Simulation summary

ZrSe2 (zirconium diselenide) (P42/nmc, #137) by AM05 -> volume 23 Å³ per atom
Sr2ZrRuO6 (strontium zirconium ruthenium oxide) (P4/mbm, #127), +1% uniaxial deformation along [110] by MACE-MPA-0 (machine-learned potential) -> volume 14 Å³ per atom
Sc3InGa2N6 (scandium indium gallium nitride) (P3m1, #156), (0001) plane strained biaxially by -3.6% by PET-OMat-S+D3(BJ) (machine-learned potential) -> volume 10 Å³ per atom
2H-ScCuO2, (10-10) plane strained biaxially by -2.4% by PBEsol -> volume 12 Å³ per atom; vs lab value: unstrained ScCuO2 (P63/mmc): volume = 12.79 Å³/atom (300 K, diffraction)
ordered In1.5Al0.5O3 (R-3, #148), ordered, space group R3, 12% unlike pairs by PBE -> volume 12 Å³ per atom
RbVFeO6 (rubidium vanadium iron oxide) (Imma, #74) by PET-OMat-S (machine-learned potential) -> volume 14 Å³ per atom
scandium aluminate perovskite, (010) plane strained biaxially by -0.75% by PBEsol -> volume 9 Å³ per atom; vs lab value: unstrained ScAlO3 (Pnma): volume = 9.30 Å³/atom (293 K, diffraction)
B7 In1 N8 (Cmm2, #35), at p = 8 GPa by GFN1-xTB (tight binding) -> volume 9 Å³ per atom
ordered PdNiSi0.5Ge1.5 (Pm, #6), (001) plane strained biaxially by +1% by MACE-MPA-0 (machine-learned potential) -> volume 15 Å³ per atom
rock-salt tantalum carbide, +2% uniaxial deformation along [111] by PBE -> volume 11 Å³ per atom; vs lab value: unstrained TaC (Fm-3m): volume = 11.04 Å³/atom (diffraction)
InAlN2 (P3m1), +2% uniaxial strain along [0001] by PET-MAD-S 1.6 (machine-learned potential) -> volume 13 Å³ per atom
TiRuO4 (titanium ruthenium oxide) (P-421m, #113), +0.5% uniaxial deformation along [001] by r2SCAN -> volume 10 Å³ per atom
ordered In0.5Ga0.5AlO3 (Cm, #8), (010) plane strained biaxially by +3% by PBEsol -> volume 11 Å³ per atom
Li1 N1 O2 (Imm2, #44) by MACE-MPA-0+D3(BJ) (machine-learned potential) -> volume 10 Å³ per atom
ordered GaSb0.75P0.25 (P-43m, #215) by PBE -> volume 27 Å³ per atom
ordered Sn0.5Si0.5O2 (P21/c, #14), at p = 4 GPa by PBEsol -> volume 10 Å³ per atom
ordered W0.5Mo0.5S2 (P-3m1, #164), (0001) plane strained biaxially by +1.5% by PBE+D3(BJ) -> volume 18 Å³ per atom
PbTiO3 (lead titanate) (Amm2, #38) by CHGNet 0.3.0 (machine-learned potential) -> volume 13 Å³ per atom; vs lab value: PbTiO3 (P4mm): volume = 12.68 Å³/atom (298 K, diffraction)
intermetallic CuAl (Pm-3m, #221) by PBE -> volume 13 Å³ per atom; vs lab value: CuAl (C2/m): volume = 14.03 Å³/atom (diffraction)
ordered Ge0.5Sn0.5TaC (P3m1, #156), (0001) plane strained biaxially by -1% by MACE-MPA-0 (machine-learned potential) -> volume 17 Å³ per atom
Cd2ZnSe3 (cadmium zinc selenide) (P3m1, #156), (11-20) plane strained biaxially by -0.75% by Stillinger-Weber (force field) -> volume 26 Å³ per atom
HfNiSi2 (Pmn21), -0.75% uniaxial strain along [100] by MACE-MPA-0 (machine-learned potential) -> volume 14 Å³ per atom
rock-salt lead selenide by PBEsol -> volume 28 Å³ per atom; vs lab value: volume = 28.67 Å³/atom (298 K, diffraction)
rock-salt CdTe (Fm-3m) by LDA -> volume 26 Å³ per atom; vs lab value: CdTe (F-43m): volume = 34.01 Å³/atom (diffraction)
intermetallic Ag2CuSn (Pmm2, #25) by r2SCAN -> volume 17 Å³ per atom
LaYTi2O6 (lanthanum yttrium titanium oxide) (Fm-3m, #225) by PBEsol -> volume 12 Å³ per atom
Na6CTe (P-6m2) by optB88-vdW -> volume 25 Å³ per atom
Fe1 S1 Se1 Zn1 (Cm, #8), (001) plane strained biaxially by +2.4% by CHGNet 0.3.0 (machine-learned potential) (remark: doubtful) -> volume 22 Å³ per atom
In (Im-3m) by PBE -> volume 27 Å³ per atom; vs lab value: In (I4/mmm): volume = 26.14 Å³/atom (diffraction)
Ge2 N4 Sn1 (R3m, #160) by PET-MAD-S 1.6 (machine-learned potential) -> volume 11 Å³ per atom
orthorhombic zinc silicon nitride by PBEsol -> volume 10 Å³ per atom
In5GaSb6 (indium gallium antimonide) (Pm, #6), -1.2% uniaxial deformation along [010] by PBEsol -> volume 34 Å³ per atom